First-principles data

formula & space group & system & theory & remark & result & experiment \\
\hline
H$_2$K$_2$Se & C2/c, monoclinic & on the lattice of K2H2Te & MACE-MPA-0 (machine-learned potential) & - & minimum optical phonon frequency ω$_{min}$ at the Γ point (imaginary modes negative) -140.5 cm-1 & - \\
NaRbS & P4/nmm, tetragonal & - & r²SCAN & - & cell volume per atom 28 Å3/atom & volume 27.78 Å³/atom (diffraction) \\
GaNTi$_6$ & R$\bar{3}$, rhombohedral & - & r²SCAN & - & cell volume per atom 15 Å3/atom & - \\
C$_5$Si$_3$Ti$_2$ & R3m, rhombohedral & - & r²SCAN & doubtful & lattice thermal conductivity parallel to c (300 K) 31.57 W/m·K & - \\
CaAgGa2Si & Imm2 & on the lattice of CaCuGa2Si & AM05 & - & electronic density of states near the Fermi level (within about 0.2 eV) 0.190 states/eV per atom & - \\
NiSiO3 & R-3 & - & PBEsol+DMFT & - & maximum long-time d-shell magnetic moment in the paramagnetic phase 1.883 μ_B; maximum instantaneous local moment of a d shell 1.913 μ_B & - \\
zircon-type ScVO4 & I41/amd & - & r²SCAN & - & aggregate shear-wave velocity V$_S$ 3.724 km/s; Θ$_D$ (elastic) 547.9 K & - \\
CrRh4CuGa2 & P4/mmm & - & GGA-PBEsol & - & calculated band-gap energy 0.0 eV & - \\
AsGa$_4$PSb$_2$ & I$\bar{4}$, tetragonal & +1.5% uniaxial strain along [100] & r²SCAN & - & minimum optical phonon frequency ω$_{min}$ at the Γ point (imaginary modes negative) 71.94 cm-1 & - \\
CdHg$_3$Te$_4$ & R3m, rhombohedral & at 2 GPa & r²SCAN & without LO-TO splitting & maximum zone-center phonon frequency (no LO-TO splitting) 157 cm-1 & - \\
B7N6Sb & R3m & - & rSCAN & - & calculated band-gap energy 0.0 eV & - \\
SiZn$_3$ & Pmmm, orthorhombic & - & r²SCAN & - & enthalpy of formation 0.2 eV per atom & - \\